Calculated properties

Within revPBE, SiB6 (Pm-3m) is found to have a volume per atom of 10 Å³ per atom. Experimentally, it has a volume of 10.06 Å³/atom (diffraction).
Within HSE06 hybrid DFT, Rh (Fm-3m) is found to have a Debye temperature T_D of 515 K. In the lab, it shows a Debye temperature of 512 K (compiled low-temperature limit).
Within RPBE, D03 Fe3Ga (Fm-3m) is found to have a total magnetic moment per atom of 1.7 Bohr magnetons per atom.
Within HSE06 hybrid DFT, Mn3Ta2O8 (I41/a) (on the r2SCAN+U structure) is found to have a calculated band gap of 3.8 eV.
Within RPBE, SrSn2Se4 (Fdd2) (remark: it relaxed far from the starting structure) is found to have an a-axis lattice constant of 22.328 Å, a b-axis length of 21.982 Å and a unit-cell edge length c of 15.965 Å. Experimentally, SrSn2Se4 (Fdd2) has a = 21.892, b = 21.893, c = 13.547 Å (293 K, diffraction, on the paper's own axes).
Within OFR2, hexagonal WC (P-6m2) is found to have a volume per atom of 10 Å³ per atom. As measured, it has a volume of 10.38 Å³/atom (300 K, diffraction).
Within vdW-DF2, La2O2Te (I4/mmm) is found to have a formation energy per atom of -3.3 eV per atom.
hexagonal LaBr₃ (P6₃/m) was studied in revTPSS, where its volume per atom equals 32 Å³ per atom. Experiment gives it a volume of 30.98 Å³/atom (diffraction).